CoPtO₂ (P6₃/mmc, hexagonal)
functional: r2SCAN meta-GGA
formation energy: -1.07 eV per atom

MgRh₂Sn (Fm3̄m, cubic)
functional: DFT (PBEsol)
density: 9.44 g/cm³
states at Fermi level: 0.46 per eV per atom

orthorhombic KSCN
functional: HSE06 hybrid DFT
calculated least direct gap: 5.35 eV

Ca₂Pt (Pnma, orthorhombic)
functional: r2SCAN meta-GGA
volume: 26.0 Å³ per atom

BaPd₂S₄ (P2₁/m, monoclinic)
functional: r2SCAN+rVV10 with independent particles and HSE06's gap, where absorption reaches 1 per μm
remark: by direct transitions alone, 0.28 eV above the indirect gap
photon energy at which absorption reaches 1 per μm: 2.05 eV

Li₂PtH (R3̄m, rhombohedral)
functional: phonons alone in r2SCAN, at 300 K
mean free path of electrons at 300 K in r2SCAN: 23.2 nm

Mg₃BN₃ (P4/mmm, tetragonal)
functional: HSE06 hybrid DFT
calculated band gap: 1.24 eV

Na3VS4 (I-43m)
functional: r2SCAN meta-GGA
formation energy: -1.21 eV per atom

Ca₃N₂ (C2/m, monoclinic)
functional: r2SCAN meta-GGA
magnetic moment: 0.00 μB per atom

ordered Na₀.₅Li₂.₅Sn (R3̄m, rhombohedral)
functional: a learned potential
height above the crystal of the lowest other structure that a search finds, as a learned potential, and not DFT, relaxes both: 1 meV per atom

BaCdP2O7 (P-1)
functional: r2SCAN+rVV10
volume: 13.3 Å³ per atom
experimental value: volume 13.45 Å³/atom (diffraction)

Y₄PtTe₃ (Pm3̄m, cubic)
functional: r2SCAN+rVV10
formation energy: -1.37 eV per atom

BaAlSi (P6̄m2, hexagonal)
functional: r2SCAN+rVV10
formation energy: -0.48 eV per atom

SrIrB (Cmce)
functional: r2SCAN meta-GGA
formation energy: -0.59 eV per atom

TiGe₂OF₆ (C2, monoclinic)
functional: rev-vdW-DF2
magnetic moment: 0.00 μB per atom

BaSrO2 (R-3m)
functional: the Bethe-Salpeter equation (on r2SCAN's bands)
binding energy of the lowest singlet exciton by the Bethe-Salpeter equation: 0.408 eV

La₂Pt (Pnma, orthorhombic)
functional: r2SCAN meta-GGA
density: 9.04 g/cm³
energy above competing phases: 16 meV/atom
cohesive energy: 5.41 eV/atom
states at Fermi level: 1.01 per eV per atom

SrCu4Sb2 (R-3m)
functional: r2SCAN meta-GGA
volume: 19.4 Å³ per atom

YSi (Pnma, orthorhombic)
functional: PBEsol, at 300 K with vibrations
volume at 300 K with vibrations by PBEsol: 23.96 Å³ per atom

CuScS₂ (Pnma, orthorhombic)
functional: r2SCAN+rVV10
volume: 17.9 Å³ per atom
experimental value: CuScS2 (P3m1): volume 18.40 Å³/atom (diffraction)

Ca3Y5Al4 (P4/mmm)
functional: r2SCAN meta-GGA
density: 3.24 g/cm³
energy above competing phases: 55 meV/atom
cohesive energy: 3.71 eV/atom
states at Fermi level: 0.62 per eV per atom

Y₂SbTe₅ (Amm2, orthorhombic), wavelength: 800, thickness: 10
functional: DFT (PBEsol)
yellowness b*: -2
chroma C*: 7
share of sunlight that a flat surface absorbs: 45 %
transmittance of daylight through a film 10 nm thick: 45 %
width of the hyperbolic range of photon energy: 0.98 eV
contrast of the reflectance between polarisations at 800 nm: 48 points

TaP (P-6m2)
functional: r2SCAN meta-GGA
magnetic moment: 0.00 μB per atom

CsNbMoO₆ (Cc, monoclinic)
functional: r2SCAN meta-GGA
electronic permittivity: 4.62
lowest optical vibration at Γ: 40 cm⁻¹
highest vibration at Γ, with the longitudinal shift: 948 cm⁻¹
mean frequency of the polar vibrations: 96 cm⁻¹